Within r2SCAN-L, Ru2CoPt4Cu (P4/mmm) is found to have a calculated bandgap of 0.00 eV. Within SCAN, SbNiF6 (R-3) (at 1.5 GPa) is found to have a total magnetic moment per atom of 0.13 Bohr magnetons per atom. Within HSE06, cubic ReSTe (No. 216) (+1.5% axial strain in the [110] direction) is found to have a calculated minimum direct energy gap of 1.030 eV. Within rVV10, triclinic C12H4I4Se2S4 (No. 2) (P = 2 GPa) is found to have a calculated bandgap of 0.00 eV. NbRu2Cu (P4/mmm) (on the lattice of NbRu2Pt) was studied in LAK, where its calculated bandgap equals 0.00 eV. Within r2SCAN+rVV10, trigonal ordered SnW0.5Mo0.5Te4 (No. 156) is found to have a ΔE_f of -0.01 eV/atom. tetragonal Lu-Ga-Al compound LuGa2Al2 (No. 139) was studied in HSE06, where its calculated bandgap equals 0.00 eV. Within LDA, In2Al4As3P3 (P3m1) is found to have a calculated minimum direct energy gap of 0.882 eV. Within evGW0@PBEsol, antipolar orthorhombic ZrO2 (under biaxial strain of +0.8% in the (001) plane) is found to have a calculated minimum direct energy gap of 5.631 eV. Measurements on unstrained ZrO2 (monoclinic, P21/c) find a smallest direct gap of 5.3 eV (electron energy loss spectroscopy). CSe2 (P-3m1) was studied in optB88-vdW, where its ΔE_f equals 1.37 eV/atom. PtCuNi2Al4 (Amm2) was studied in r2SCAN, where its ΔE_f equals -0.67 eV/atom. Within TPSS, hexagonal scandium phosphide (ScP) (No. 194) (initialized in the wurtzite phase) is found to have a DOS within ~0.2 eV of E_F of 0.059 states/eV per atom. orthorhombic zirconium telluride (ZrTe5) (No. 63) (-0.75% axial strain in the [001] direction) was studied in SCAN+rVV10, where its volume per atom equals 33.5 A^3/atom. Within HSE06+D3(BJ), orthorhombic B4N2PAs (No. 25) is found to have a calculated minimum direct energy gap of 1.321 eV. stannite-type Cu2CdGeTe4 was studied in LDA, where its volume per atom equals 27.3 A^3/atom. Within PBEsol, orthorhombic silver titanium sulfide (Ag2TiS3) (No. 36) is found to have a calculated minimum direct energy gap of 0.615 eV. Co2Pt (P-3m1) was studied in r2SCAN+SOC, where its DOS within ~0.2 eV of E_F equals 0.750 states/eV per atom, its highest spin moment of any atom equals 1.951 μ_B and its max. abs. orbital moment on a single atom equals 0.083 μ_B. alpha-CdP2 was studied in HSE06, where its first-shell Cd bond distance (max.) equals 2.620 Å. Within SevenNet-l3i5 (machine-learned potential), Ag3CuIn2 (Amm2) is found to have a bulk elastic modulus of 81 GPa. C40 TiSi2 (P6222) (+0.5% uniaxial strain along [1-100]) was studied in PET-OMat-S (machine-learned potential), where its volume per atom equals 14.2 A^3/atom. As measured, unstrained TiSi2 (Fddd) has a volume of 14.14 Å³/atom (diffraction). orthorhombic Cu2CdGeSe2Te2 (No. 42) was studied in PET-MAD-S 1.6 (machine-learned potential), where its ΔE_f equals -0.31 eV/atom. tetragonal W-Pd compound W3Pd2 (No. 139) was studied in r2SCAN (remark: doubtful), where its cell parameter along the c axis equals 21.03 Å. Within HSE06, a sheet of VOCl (+2.4% biaxial strain in its plane) is found to have a calculated bandgap of 2.54 eV. trigonal cesium molybdenum fluoride (Cs2MoF6) (No. 164) was studied in r2SCAN (remark: doubtful: two programs disagree under PBEsol), where its extinction coefficient at 193 nm equals 0.193.